Measurements on TiOCl (Pmmn) find a = 3.354 Å (295 K, powder X-ray Rietveld refinement, on the paper's own axes). Within PBE0, TiOCl [Pmmn] is found to have a length of lattice vector a of 3.405 Å, a b of 3.772 Å and a c of 8.969 Å.
When SrTa2O6 (Pnma) is measured, a = 11.013, b = 7.632, c = 5.621 Å (diffraction, on the paper's own axes). alpha-strontium metatantalate was studied in r2SCAN+rVV10, where its length of lattice vector a equals 11.001 Å, its b equals 7.615 Å and its c equals 5.603 Å.
In the lab, Ag8GeS6 (Pna21) shows a = 15.147, b = 7.469, c = 10.584 Å (powder X-ray diffraction, on the paper's own axes). Within PBE, orthorhombic Ag₈GeS₆ (remark: it relaxed far from the starting structure) is found to have a length of lattice vector a of 15.278 Å, a b of 7.622 Å and a c of 10.743 Å.
Measurements on Pr2O3 (P-3m1) find a = 3.85, c = 6 Å (A-type (hexagonal La2O3 type)). Within MS2, A-type Pr2O3 [P-3m1] is found to have a length of lattice vector a of 3.867 Å and a c of 6.039 Å.